Task: estimate the PBE result for Sn₂SbI (P4/mmm).
Answer: E_f -0.05 eV/atom

Q: What does MACE-MPA-0 (machine-learned potential) give for TlInAs₂ (P4/mmm)?
A: The E_f is 0.10 eV/atom.

Q: What does LAK give for Cd₂Hg₆S₇Se (Cm) (remark: doubtful: it includes the strain energy of another functional's geometry)?
A: The E_f is -0.25 eV/atom.

Task: estimate the rVV10 result for PbAs₂Se₂Te₂ (R3̄m).
Answer: E_f -0.19 eV/atom

Task: estimate the PBE result for HfSnZr₂O₆Te₂ (Fmm2) (remark: doubtful: it includes the strain energy of another functional's geometry).
Answer: E_f -2.28 eV/atom

Task: estimate the r2SCAN result for Sn₂ZrTiO₆ (P4/mmm) (remark: doubtful: it includes the strain energy of another functional's geometry).
Answer: E_f -2.44 eV/atom

Q: What does PBE give for HfZrO4 (R-3m) (remark: doubtful: it includes the strain energy of another functional's geometry)?
A: The E_f is -3.42 eV/atom.

Task: estimate the PBE result for Sc₂GaAlN₄ (P4/mmm).
Answer: E_f -1.13 eV/atom

In the lab, NaH (Fm-3m) shows a formation enthalpy of -14 kcal/mol (298 K).
Task: estimate the SevenNet-l3i5 (machine-learned potential) result for NaH (Fm-3m).
Answer: E_f -0.18 eV/atom

Task: estimate the optB86b-vdW result for ordered Mo₀.₅W₀.₅S₂ (Cm) (remark: doubtful: it includes the strain energy of another functional's geometry).
Answer: E_f -1.02 eV/atom

Task: estimate the PBEsol result for Ga3AlAs3Sb (Cm).
Answer: E_f -0.27 eV/atom

Task: estimate the LDA result for WGe (Pmma) (remark: doubtful: it includes the strain energy of another functional's geometry).
Answer: E_f 0.33 eV/atom

Q: What does SevenNet-l3i5 (machine-learned potential) give for MgZnTe2 (Cmmm)?
A: The E_f is -0.63 eV/atom.

Task: estimate the MACE-MPA-0 (machine-learned potential) result for HfTa₃N₄ (P4/mmm).
Answer: E_f -1.17 eV/atom

Task: estimate the r2SCAN result for HfVO₄ (P4̄m2) (remark: doubtful: it includes the strain energy of another functional's geometry).
Answer: E_f -3.10 eV/atom

Q: What does PBEsol give for ordered AlP₀.₂As₀.₈ (R3m)?
A: The E_f is -0.46 eV/atom.

Q: What does PBEsol give for AlGaAs2 (F-43m)?
A: The E_f is -0.37 eV/atom.

Q: What does PBEsol give for Au4InBi (P-6m2)?
A: The E_f is 0.04 eV/atom.

Q: What does PBEsol give for NaCoZr₂H₁₁ (C2/m) (remark: doubtful: it includes the strain energy of another functional's geometry)?
A: The E_f is -0.16 eV/atom.

Task: estimate the SevenNet-l3i5 (machine-learned potential) result for RuPtO₄ (Cmmm).
Answer: E_f -0.79 eV/atom

Task: estimate the PBE+U result for Mn3Ni4ZnO12 (Im-3).
Answer: E_f -1.28 eV/atom

Task: estimate the PBEsol result for MnFe₂Pt₃Ni₆ (Pmm2).
Answer: E_f -0.17 eV/atom

Task: estimate the MACE-MPA-0 (machine-learned potential) result for SrBaZr₂O₆ (Fm3̄m).
Answer: E_f -3.36 eV/atom

Q: What does r2SCAN+rVV10 give for WHfS₂Se₂ (Pm) (remark: doubtful: it includes the strain energy of another functional's geometry)?
A: The E_f is -1.01 eV/atom.

Task: estimate the WC result for ordered Ge₀.₂₅Si₀.₇₅ (P3m1).
Answer: E_f 0.02 eV/atom

Task: estimate the PBE+U result for Ca4Cr6O13 (I-43m).
Answer: E_f -2.33 eV/atom

Q: What does PBE give for Pd7Ni2Cu19 (P4/mmm)?
A: The E_f is -0.08 eV/atom.

Q: What does SevenNet-0 (machine-learned potential) give for rhombohedral K₂Sn₂O₃?
A: The E_f is -1.49 eV/atom.

Task: estimate the SevenNet-l3i5 (machine-learned potential) result for HgBiO2 (P63/mmc).
Answer: E_f -0.63 eV/atom

Task: estimate the MACE-MPA-0 (machine-learned potential) result for ScHf₂TaO₈ (I4̄).
Answer: E_f -3.48 eV/atom

As measured, Pd2Si (P-62m) has a formation enthalpy of -240.2 kJ/mol.
Task: estimate the PET-OMat-S (machine-learned potential) result for Pd₂Si (P6₃/mmc).
Answer: E_f -0.53 eV/atom

In the lab, LiTaO3 (rhombohedral, R3c) shows a formation enthalpy of -1416 kJ/mol, or -2.935 eV/atom (powder, 298 K, oxide melt solution calorimetry with thermochemical cycle).
Q: What does MACE-MPA-0+D3(BJ) (machine-learned potential) give for LiTaO₃ (Pnma)?
A: The E_f is -2.82 eV/atom.